First-principles data

formula & symmetry & system & method & V/N [Å³ per atom] & experiment \\
\hline
InPS3 & Immm & - & DFT-HSE06 & 26.0 & - \\
tetragonal Pd$_5$Cu intermetallic & #123 & - & EAM (force field) & 14.3 & - \\
post-perovskite magnesium metagermanate & #63 & (100)-plane biaxial strain: +1% & PET-OMAD-S (machine-learned potential) & 9.3 & unstrained MgGeO3 (C2/c): volume 10.88 Å³/atom (293 K, diffraction) \\
PbZn2SeTe2 & P3m1 & at 2 GPa & DFT-r2SCAN & 30.0 & - \\
TaNbRu2Cu4 & Pmm2 & -1% uniaxial strain along [001] & PET-OMAD-S (machine-learned potential) & 13.4 & - \\
monoclinic Mo$_5$V intermetallic & #12 & - & MACE-MPA-0 (machine-learned potential) & 15.4 & - \\
hexagonal TiZnAl intermetallic & #194 & [1$\bar{1}$00] axis strained uniaxially by -2% & DFT (LDA) & 14.5 & - \\
orthorhombic Ca$_3$Y intermetallic & #65 & under 6 GPa pressure & GAM & 32.2 & - \\
hexagonal silver bifluoride & #194 & (0001)-plane biaxial strain: +0.8% & HISS & 14.5 & - \\
rhombohedral Rb$_2$KAg$_3$Sb$_2$ (rubidium potassium silver antimonide) & #166 & - & PET-OMat-S (machine-learned potential) & 34.7 & - \\
monoclinic O$_2$BrF & #9 & - & rev-vdW-DF2 & 16.2 & - \\
Ti4CoCu & P4/mmm & -1% biaxial strain in the (110) plane & DFT-PBEsol & 14.2 & - \\
tetragonal Ta$_2$Ir$_5$RuGe$_4$ (tantalum iridium ruthenium germanide) & #139 & (001)-plane biaxial strain: +2.4% & DFT-r2SCAN & 15.0 & - \\
monoclinic zirconium dioxide & #14 & - & MACE-MPA-0 (machine-learned potential) & 12.3 & volume 11.73 Å³/atom (298 K, diffraction) \\
trigonal ordered Mg$_{0.5}$Zn$_{1.5}$CoSi & #156 & - & DFT-PBEsol & 13.4 & - \\
Cu8Ge & I4/mmm & +1% biaxial strain in the (001) plane & PET-MAD-S 1.6 (machine-learned potential) & 11.9 & - \\
coesite (silica) & - & (100)-plane biaxial strain: -1% & DFT-PBEsol & 11.4 & unstrained SiO2 (C2/c): volume 12.71 Å³/atom (diffraction) \\
monoclinic RbLaNiO$_3$ (rubidium lanthanum nickel oxide) & #12 & - & PBE+U & 16.8 & - \\
triclinic FeCuBr$_2$I$_2$ & #1 & (001)-plane biaxial strain: +2% & DFT-r2SCAN & 34.5 & - \\
hexagonal K$_2$ScInO$_4$ (potassium scandium indium oxide) & #187 & (0001)-plane biaxial strain: -1% & DFT-HSE06 & 13.9 & - \\
HfTaW2Ge2 & P4mm & - & LAK & 17.2 & - \\
rhombohedral Si$_7$Ge$_2$Sn$_5$ & #160 & (10$\bar{1}$0)-plane biaxial strain: -0.8% & PET-OMat-S (machine-learned potential) & 25.9 & - \\
tetragonal ordered Mg$_{0.2}$Hg$_{0.8}$S$_{0.2}$Te$_{0.8}$ & #119 & - & DFT-PBEsol & 32.4 & - \\
trigonal YTaN$_2$ (yttrium tantalum nitride) & #156 & ordered P3m1 structure with 38% unlike-atom pairs & DFT-r2SCAN & 12.2 & - \\
Mg2PN3 & Cmc21 & +1.5% uniaxial strain along [001] & DFT-HSE06 & 10.8 & unstrained Mg2PN3 (Cmc21): volume 10.87 Å³/atom (diffraction) \\
Zr5Si2C3 & R-3m & - & DFT-HSE06 & 15.4 & - \\
monoclinic Ir$_2$SnPb$_7$ intermetallic & #8 & (001)-plane biaxial strain: +1% & PET-OMat-S (machine-learned potential) & 27.2 & - \\
rhombohedral NiAu$_2$AgIn$_2$ intermetallic & #160 & - & DFT-r2SCAN & 20.5 & - \\
orthorhombic CoPdCu intermetallic & #44 & - & MACE-MPA-0 (machine-learned potential) & 13.0 & - \\
cubic arsenic & #221 & - & optB88-vdW & 20.7 & As (R-3m): volume 21.52 Å³/atom (299 K, diffraction) \\
rhombohedral Sr$_8$Ir$_4$CoCu$_3$ intermetallic & #160 & - & DFT-PBEsol & 29.9 & - \\
orthorhombic Ga$_2$SiO$_5$ & #62 & under 9 GPa pressure & DFT-PBEsol & 10.7 & - \\